When tetragonal TaW₂H₈ (P4/mmm) is calculated with r2SCAN, the cell volume per atom is 7.2 Å³/atom.
When ScZrPS (R3m) is calculated with r2SCAN, the mass density is 4.51 g/cm^3, the E_coh is 5.79 eV per atom and the total density of states (TDOS) at E_F is 0.455 per eV per atom.
When orthorhombic lithium orthothiosilicate (Pnma) is calculated with r2SCAN, the formation energy per atom is -1.34 eV per atom.
We ran Boltzmann equation in PET-OMat, on a structure that the potential relaxed and DFT didn't on orthorhombic lithium uranate (Cmmm) (temperature: 300) and found that its average phonon thermal conductivity at 300 K from Boltzmann transport with an ML potential is 13.53 W/m·K, its largest eigenvalue of the κ_l tensor at 300 K (MLIP + BTE) is 25.42 W/m·K, its smallest principal value of the MLIP-based BTE lattice thermal conductivity tensor at 300 K is 7.22 W/m·K, its ratio of largest to smallest principal lattice thermal conductivity at 300 K from the phonon Boltzmann equation with a machine-learnt potential is 3.52, its average isotopically pure lattice thermal conductivity at 300 K (BTE, machine-learning potential) is 13.61 W/m·K and its MLIP-predicted mean relative line width of the phonon modes at 300 K from the Peierls-Boltzmann equation is 2.0 %.
When LiScZrAl3 (R-3m) is calculated with r2SCAN (remark: the magnetic order is undecided), the maximum on-site magnetic moment is 0.45 Bohr magnetons, the saturation magnetisation μ_0M_s is 0.15 T, the magnitude of the spin polarization at the Fermi level is 15 % and the energy of the lowest non-ferromagnetic order relative to the ferromagnetic state is 3 meV per magnetic atom.
When cubic Ta₃Ru₄Ga (Im-3m) is calculated with r2SCAN (remark: the magnetic order is undecided), the magnetic moment per atom is 0.11 μ_B/atom.
We ran r2SCAN+rVV10 on MnVTe2 (P-3m1) and found that its magnetic moment per atom is 0.00 μ_B/atom.
When orthorhombic mercury(I) tellurite (Pma2) is calculated with DD-r2SCANH with spin-orbit coupling, the theoretical bandgap energy is 3.53 eV.
We ran r2SCAN on tetragonal CsRh₂Cd₄ (P4/mmm) and found that its formation energy per atom is -0.06 eV per atom.
When hexagonal SrCoP (P6₃/mmc) is calculated with r2SCAN, the cell volume per atom is 20.7 Å³/atom.
We ran r2SCAN+rVV10 on SiCH2Br2 (Ima2) and found that its energy relative to competing phases is 13 meV atom⁻¹.
When trigonal sodium hexafluorozirconate (P-31m) is calculated with r2SCAN, the high-frequency dielectric constant ε_∞ is 2.03, the min. optical phonon freq. is 85 cm^-1, the wavenumber of the highest vibrational mode at the Brillouin zone center with TO–LO splitting is 596 cm^-1 and the 1/ε_∞ − 1/ε_0 is 0.321.
When γ-tellurium dioxide (P2₁2₁2₁) is calculated with r2SCAN, static, by perturbation theory, the powder-averaged static SHG coefficient is 0.58 pm/V and the largest static nonlinear optical coefficient d for parallel polarisations is 0.79 pm/V.
When hexagonal CaAlSi (P-6m2) is calculated with r2SCAN, for the best-conducting or the mean polarisation, the lowest plasmon excitation energy (polarization-averaged or polarized along the best-conducting direction) is 13.83 eV.
We ran r2SCAN on hexagonal LuAP (P6₃/mmc) and found that its cell volume per atom is 11.3 Å³/atom.
We ran HSE06+D3 on monoclinic PbHg₂SeS₂ (C2) and found that its theoretical direct gap E_g^dir is 1.81 eV, its mass density is 8.42 g/cm^3 and its energy relative to competing phases is 27 meV atom⁻¹.
We ran r2SCAN+rVV10 on rhombohedral sodium hexafluorobismuthate (R-3) and found that its magnetic moment per atom is 0.00 μ_B/atom.
When monoclinic Ba₂CaTaO₅(OH) (Cm) is calculated with r2SCAN, the formation energy per atom is -2.97 eV per atom.
We ran r2SCAN on monoclinic sodium antimonite (C2/c) and found that its mass density is 4.74 g/cm^3.
When monoclinic GaAlO₃ is calculated with an independent-particle absorption spectrum (r2SCAN, shifted to HSE06's gap), the abs. coeff. (589 nm) is 0.00 per μm, the Δn(589 nm) is 0.027 and the theoretical blueshift of the optical absorption onset from the electronic band gap is 0.12 eV.
When MgHgO2 (P63/mmc) (temperature: 300, bands: hse06, carriers: holes, doping: 19) is calculated with strained cells' levels (r2SCAN, without spin-orbit coupling), the hole deformation potential is 1.1 eV.
We ran r2SCAN+rVV10 on cubic Tl₂TeBr₆ (Fm-3m) and found that its cell volume per atom is 32.5 Å³/atom. Measurements on Tl2TeBr6 (P4/mnc) find a volume of 33.10 Å³/atom (diffraction).
When orthorhombic chromium phosphide (Pnma) is calculated with r2SCAN, the magnetic moment per atom is 0.00 μ_B/atom.
We ran PBEsol on CeRh3B (Pm-3m) and found that its mass density is 10.47 g/cm^3 and its total density of states (TDOS) at E_F is 0.55 per eV per atom.